Calculated properties

AgSb (P4/mmm, No. 123) by PET-OMat-S (machine-learned potential) (remark: doubtful: the cell and its end members may not have kept one structure) -> ΔE_mix vs. Fm-3m Ag and Fm-3m Sb -1.992 meV per atom
α-cristobalite germanium dioxide(001) surface, film 14.4 angstroms in thickness by MACE-MPA-0+D3(BJ) (machine-learned potential) -> surface formation energy 1.50 J m-2
Na2BiSbO4 (C2), (100) surface, 14.7 Å film by MACE-MPA-0 (machine-learned potential) -> surface formation energy 0.45 J m-2
Li2NbBiO6 (R3, No. 146), neutral bismuth self-interstitial, calculated in a cell of 40 atoms by DFT (PBE) -> total magnetic moment per cell 1 Bohr magnetons, highest spin moment of any atom 0.160 Bohr magnetons
Bi3SbI12 (R3) by AM05 (remark: doubtful: it includes the strain energy of another functional's geometry) -> formation energy per atom -0.75 eV per atom
Ta5AuS (F-43m, No. 216), neutral sulfur self-interstitial, supercell size: 28 atoms, reference: pure elements by PET-OMat-S (machine-learned potential) -> defect formation enthalpy ΔH_f -0.69 eV
ditungsten boride (W2B) (I4/mcm, No. 140), neutral hydrogen at an interstitial site, calculated in a cell of 24 atoms by DFT (PBEsol) -> largest host-atom relaxation distance 0.049 Å
NbWS2Te2 (Pm) by PBE+D3(BJ) -> Γ-point frequency of the computational cell's topmost phonon branch 347.7 cm⁻¹
Ga3Al4P7 (R3m, No. 160), lead substitutional on gallium (site 3 of 3), on 1 of 9 sublattice sites by r²SCAN+rVV10 (remark: doubtful) -> total magnetic moment per cell 0.250 Bohr magnetons, highest spin moment of any atom 0.027 Bohr magnetons
Bi2Sb2STe5 (Pm, No. 6), 2D form, 2-layer by PBE+D3 (remark: doubtful) -> conduction band minimum below the vacuum level 4.76 eV
Li2LuIn(110) surface (Fm-3m, No. 225), film 7.2 angstroms in thickness by DFT (PBE) -> DOS near E_F (about ±0.2 eV) 0.765 states/eV per atom
Mg6SeS2Te3 (P-62m) by DFT (PBE) -> formation energy per atom -1.01 eV per atom
Ti2HfCN2 (I4/mmm), (110) surface, 4.4 Å film by r2SCAN meta-GGA -> DOS near E_F (about ±0.2 eV) 0.446 states/eV per atom
rock-salt zinc oxide(001) surface, film 6.4 angstroms in thickness by DFT (PBEsol) -> surface formation energy 0.76 J m-2
CdMnSe2(11-20) surface (R3m, No. 160), film 4.3 angstroms in thickness by DFT (PBEsol) -> E_vac − E_VBM 4.86 eV
2H-lead iodide, 2D form, 3-layer by PBE0@PBE -> conduction band minimum below the vacuum level 3.35 eV
α-magnesium hydride (P42/mnm, No. 136), copper substitutional on magnesium, on 1 of 16 sublattice sites by mBJ -> theoretical largest energy gap near the Fermi level 2.594 eV, theoretical energy separation between the highest filled and lowest empty states 0.902 eV
Zr5Al2C3 (C2/m, No. 12), titanium substitutional on zirconium (site 3 of 3), on 1 of 15 sublattice sites by DFT (PBE) (remark: doubtful: it includes the strain energy of another functional's geometry) -> ΔE_sub 0.18 eV
SnSi3Ge4 (R3m, No. 160), arsenic substitutional on germanium (site 2 of 4), 6.25% As substitution by r2SCAN meta-GGA (remark: doubtful) -> DOS near E_F (about ±0.4 eV) 0.118 states/eV per atom
BaZnO2 (P3121), (10-10) surface, 17.0 Å film by vdW-DF-C09 -> theoretical smallest direct gap 2.175 eV
Ge4S5Se3 (Cm, No. 8) by DFT (PBEsol) -> mean atomic volume 20.2 Å3/atom
Cr2MnO4 (I41/amd, No. 141) by HSE06 hybrid DFT -> theoretical largest energy gap near the Fermi level 3.700 eV, theoretical energy separation between the highest filled and lowest empty states 3.700 eV, highest spin moment of any atom 4.455 Bohr magnetons [experiment: Cr2MnO4 (Fd-3m): band gap = 2.5 eV (single crystal, 10 K, optical conductivity onset from reflectivity)]
PbTiBr6 (R3, No. 146), 2D form, 4-layer by DFT-LDA -> energy of cleavage 0.20 J m-2
WMoS2Te2 (P-6m2, No. 187), phosphorus substitutional on sulfur, ε_biaxial = -1.6%, strain plane (0001) in the ordered-cell basis, doping level 1/8 by DFT-LDA (remark: doubtful) -> total magnetic moment per cell 0.292 Bohr magnetons, highest spin moment of any atom 0.032 Bohr magnetons